SrMg4Sc (F-43m); r²SCAN; volume: 27 Å3/atom
Sc4P3Se (Pm-3m); PET-OMAD-S (machine-learned potential); volume: 18 Å3/atom
molybdenum trisulfide (#74), biaxial ε∥ = +1%, (001) plane; r2SCAN+SOC; volume: 19 Å3/atom
CdMgSSe (#160), biaxial ε∥ = -1.5%, (0001) plane; GGA-PBEsol; volume: 25 Å3/atom
rhombohedral perovskite potassium niobate, biaxial ε∥ = -0.5%, (10-10) plane; vdW-DF; volume: 14 Å3/atom; vs experiment: unstrained KNbO3 (P4mm): volume = 12.98 Å³/atom (diffraction)
YScAl2Ge2 (#6); PET-MAD-S 1.6 (machine-learned potential); volume: 19 Å3/atom
Cu2InGaSe2S2 (#42), -1.5% strain applied along the [010] axis; r²SCAN; volume: 21 Å3/atom
neodymium oxyfluoride (#129); HSE; volume: 13 Å3/atom; vs experiment: NdOF (R-3m): volume = 14.74 Å³/atom (diffraction)
NaGaGeSe2S2 (C2); r²SCAN; volume: 26 Å3/atom
D019 WCo3 (P63/mmc), -1% uniaxial strain along [0001]; BEEF-vdW; volume: 12 Å3/atom; vs experiment: unstrained WCo3 (P63/mmc): volume = 11.69 Å³/atom (diffraction)
Hf3ZrCN3 (#123); r²SCAN; volume: 12 Å3/atom
ReFe2In (#225); LDA; volume: 13 Å3/atom